First-principles data

We ran r2SCAN on ThMn₃Al₂ [P6/mmm] and found that its formation energy from the elements is -0.2 eV atom⁻¹. Measurements on ScAu4 (I4/m) find a formation enthalpy of -286.5 kJ/mol (high-temperature direct synthesis calorimetry). We ran PBE on ScAu₄ [I4/m] and found that its formation energy from the elements is -0.6 eV atom⁻¹. When Y₇Fe₁₆Co₆ [Fm3̄m] is calculated with r2SCAN, the formation energy from the elements is 0.0 eV atom⁻¹. We ran r2SCAN on ScNiRhSi₃ [I4/mmm] and found that its formation energy from the elements is -0.8 eV atom⁻¹. We ran r2SCAN+U on LiCo2CrO4 [C2/m] and found that its formation energy from the elements is -1.8 eV atom⁻¹. When Th₄Mn₆Ge₄C₃ [C2/m] is calculated with r2SCAN, the formation energy from the elements is -0.5 eV atom⁻¹. When Sr₃Ti₂Nb₄O₁₁ [P4/mmm] is calculated with r2SCAN, the formation energy from the elements is -2.9 eV atom⁻¹. We ran r2SCAN+rVV10 on Ge2As2Te5 [Cm] and found that its formation energy from the elements is 0.0 eV atom⁻¹.